Q: What does GGA-PBEsol give for tetragonal SnSi2 [I41/amd] (remark: doubtful)?
A: The elastic modulus C44 is 53.46 GPa, the Poisson's ratio νH in the Hill approximation is 0.256, the calculated Vickers hardness (empirical relation) is 6.192 GPa, the polycrystalline P-wave velocity is 5.613 km/s, the transverse acoustic velocity vT in polycrystalline form is 3.215 km/s and the Debye temperature (elastic) is 366.6 K.

Task: estimate the PET-OMat-S (machine-learned potential) result for tetragonal BaSrW2O6 [P4/mmm].
Answer: elastic modulus C44 49.09 GPa and maximum zone-centre vibrational frequency of the computational cell 583.1 cm⁻¹

Q: What does PET-MAD-S 1.6+D3(BJ) (machine-learned potential) give for Janus SnSSe?
A: The elastic modulus C44 is 10.04 GPa and the Poisson's ratio νH in the Hill approximation is 0.271.

Q: What does MACE-MPA-0+D3(BJ) (machine-learned potential) give for hexagonal WMoSe2S2 [P-6m2] (superlattice, 2/2 stacking)?
A: The elastic modulus C44 is 12.27 GPa, the maximum zone-centre vibrational frequency of the computational cell is 424.5 cm⁻¹ and the Poisson's ratio νH in the Hill approximation is 0.230.

Task: estimate the PET-MAD-S 1.6+D3(BJ) (machine-learned potential) result for trigonal CdHgZn2S4 [P3m1] (superlattice, 1/1 stacking).
Answer: elastic modulus C44 16.49 GPa

Q: What does MACE-MPA-0 (machine-learned potential) give for tetragonal FeCo2Ni [P4/mmm]?
A: The elastic modulus C44 is 118.2 GPa, the Poisson's ratio νH in the Hill approximation is 0.303, the polycrystalline P-wave velocity is 5.716 km/s, the transverse acoustic velocity vT in polycrystalline form is 3.036 km/s and the Debye temperature (elastic) is 450.7 K.

Task: estimate the PET-OMat-S (machine-learned potential) result for trigonal FeHgSb2 [P-3m1].
Answer: elastic modulus C44 22.12 GPa, maximum zone-centre vibrational frequency of the computational cell 182.4 cm⁻¹, Poisson's ratio νH in the Hill approximation 0.272, polycrystalline P-wave velocity 2.861 km/s, transverse acoustic velocity vT in polycrystalline form 1.602 km/s and Debye temperature (elastic) 188.7 K

Q: What does PET-OMAD-S (machine-learned potential) give for Ta6BSi2 [P-62m]?
A: The elastic modulus C44 is 121.3 GPa, the maximum zone-centre vibrational frequency of the computational cell is 635.7 cm⁻¹, the Poisson's ratio νH in the Hill approximation is 0.276, the polycrystalline P-wave velocity is 4.978 km/s, the transverse acoustic velocity vT in polycrystalline form is 2.767 km/s and the Debye temperature (elastic) is 370.9 K.

Q: What does MACE-MPA-0 (machine-learned potential) give for Na2TaNbO6 [R3]?
A: The elastic modulus C44 is 47.41 GPa, the maximum zone-centre vibrational frequency of the computational cell is 906.0 cm⁻¹, the Poisson's ratio νH in the Hill approximation is 0.278, the polycrystalline P-wave velocity is 5.805 km/s, the transverse acoustic velocity vT in polycrystalline form is 3.219 km/s and the Debye temperature (elastic) is 461.1 K.

Task: estimate the PET-OMat-S (machine-learned potential) result for hexagonal HgMgS2 [P63mc].
Answer: elastic modulus C44 15.98 GPa and maximum zone-centre vibrational frequency of the computational cell 361.8 cm⁻¹

Q: What does MACE-MPA-0 (machine-learned potential) give for tetragonal Mg2ZnCdO4 [P-4m2] (superlattice, 1/1 stacking)?
A: The elastic modulus C44 is 51.14 GPa, the Poisson's ratio νH in the Hill approximation is 0.348, the polycrystalline P-wave velocity is 5.787 km/s, the transverse acoustic velocity vT in polycrystalline form is 2.795 km/s and the Debye temperature (elastic) is 394.8 K.

Task: estimate the SevenNet-l3i5 (machine-learned potential) result for rhombohedral KNaTaNbO6 [R3] (superlattice, 1/1 stacking).
Answer: elastic modulus C44 16.83 GPa, maximum zone-centre vibrational frequency of the computational cell 898.5 cm⁻¹, Poisson's ratio νH in the Hill approximation 0.400, polycrystalline P-wave velocity 5.665 km/s, transverse acoustic velocity vT in polycrystalline form 2.311 km/s and Debye temperature (elastic) 330.4 K

Q: What does PET-MAD-S 1.6+D3(BJ) (machine-learned potential) give for trigonal HfSSe [P3m1]?
A: The elastic modulus C44 is 7.86 GPa.

Task: estimate the SevenNet-0 (machine-learned potential) result for trigonal CoCuIn [P3m1].
Answer: elastic modulus C44 39.15 GPa, maximum zone-centre vibrational frequency of the computational cell 268.1 cm⁻¹, Poisson's ratio νH in the Hill approximation 0.367, polycrystalline P-wave velocity 4.671 km/s, transverse acoustic velocity vT in polycrystalline form 2.139 km/s and Debye temperature (elastic) 291.4 K

Task: estimate the PET-OMAD-S (machine-learned potential) result for rhombohedral Cd2ZnHgS2Se2 [R3m] (superlattice, 1/1 stacking).
Answer: elastic modulus C44 15.29 GPa, Poisson's ratio νH in the Hill approximation 0.359, polycrystalline P-wave velocity 3.714 km/s, transverse acoustic velocity vT in polycrystalline form 1.742 km/s and Debye temperature (elastic) 199.4 K

Q: What does SevenNet-0 (machine-learned potential) give for hexagonal AgAuTl2O4 [P-6m2]?
A: The elastic modulus C44 is 6.30 GPa and the maximum zone-centre vibrational frequency of the computational cell is 572.3 cm⁻¹.

Q: What does MACE-MPA-0 (machine-learned potential) give for tetragonal Hf2PdZn [P4/mmm]?
A: The elastic modulus C44 is 63.22 GPa and the maximum zone-centre vibrational frequency of the computational cell is 149.5 cm⁻¹.

Q: What does CHGNet 0.3.0 (machine-learned potential) give for tetragonal VTaO4 [I-4m2]?
A: The elastic modulus C44 is 24.04 GPa, the maximum zone-centre vibrational frequency of the computational cell is 542.1 cm⁻¹, the Poisson's ratio νH in the Hill approximation is 0.377, the polycrystalline P-wave velocity is 5.436 km/s, the transverse acoustic velocity vT in polycrystalline form is 2.418 km/s and the Debye temperature (elastic) is 348.1 K.

Q: What does PET-OMat-S (machine-learned potential) give for tetragonal SrCaCo2O4 [P4/mmm] (superlattice, 1/1 stacking)?
A: The elastic modulus C44 is 34.46 GPa.

Q: What does PET-MAD-S 1.6+D3(BJ) (machine-learned potential) give for trigonal ZrSSe [P3m1]?
A: The elastic modulus C44 is 8.18 GPa.

Q: What does EAM (force field) give for trigonal CoNiPd [P3m1]?
A: The elastic modulus C44 is 49.02 GPa and the maximum zone-centre vibrational frequency of the computational cell is 262.9 cm⁻¹.

Q: What does MACE-MPA-0 (machine-learned potential) give for Hf3Zr3C2N2 [R32] (1 + 1 superlattice)?
A: The elastic modulus C44 is 91.02 GPa and the maximum zone-centre vibrational frequency of the computational cell is 535.3 cm⁻¹.

Task: estimate the SevenNet-0 (machine-learned potential) result for hexagonal TaNb5C3N3 [P-62m] (superlattice, 2/2 stacking).
Answer: elastic modulus C44 92.55 GPa, Poisson's ratio νH in the Hill approximation 0.355, polycrystalline P-wave velocity 6.599 km/s, transverse acoustic velocity vT in polycrystalline form 3.128 km/s and Debye temperature (elastic) 468.3 K

Q: What does r²SCAN give for BaAgBi [P63/mmc]?
A: The elastic modulus C44 is 22.12 GPa, the Poisson's ratio νH in the Hill approximation is 0.237, the polycrystalline P-wave velocity is 3.090 km/s, the transverse acoustic velocity vT in polycrystalline form is 1.813 km/s and the Debye temperature (elastic) is 185.8 K.
When it is measured, the Debye temperature is 173 K (single crystal, calorimetric, low-temperature Cp/T fit with T^3 and T^5 terms).

Task: estimate the PET-OMat-S (machine-learned potential) result for tetragonal MnFeCo2Pt2Ni2 [P4/mmm] (superlattice, 2/2 stacking).
Answer: elastic modulus C44 125.1 GPa, Poisson's ratio νH in the Hill approximation 0.290, polycrystalline P-wave velocity 4.903 km/s, transverse acoustic velocity vT in polycrystalline form 2.666 km/s and Debye temperature (elastic) 381.7 K

Task: estimate the PET-OMAD-S (machine-learned potential) result for trigonal Pb4GeCSn2 [P3m1] (superlattice, 1/1 stacking).
Answer: elastic modulus C44 9.21 GPa, Poisson's ratio νH in the Hill approximation 0.404, polycrystalline P-wave velocity 2.535 km/s, transverse acoustic velocity vT in polycrystalline form 1.020 km/s and Debye temperature (elastic) 109.0 K

Q: What does SevenNet-0 (machine-learned potential) give for tetragonal NaAgTe [P4/nmm]?
A: The elastic modulus C44 is 5.82 GPa and the maximum zone-centre vibrational frequency of the computational cell is 123.6 cm⁻¹.

Q: What does Stillinger-Weber (force field) give for rhombohedral Cd2Zn2TeSe2S [R3m] (superlattice, 1/1 stacking)?
A: The elastic modulus C44 is 28.82 GPa.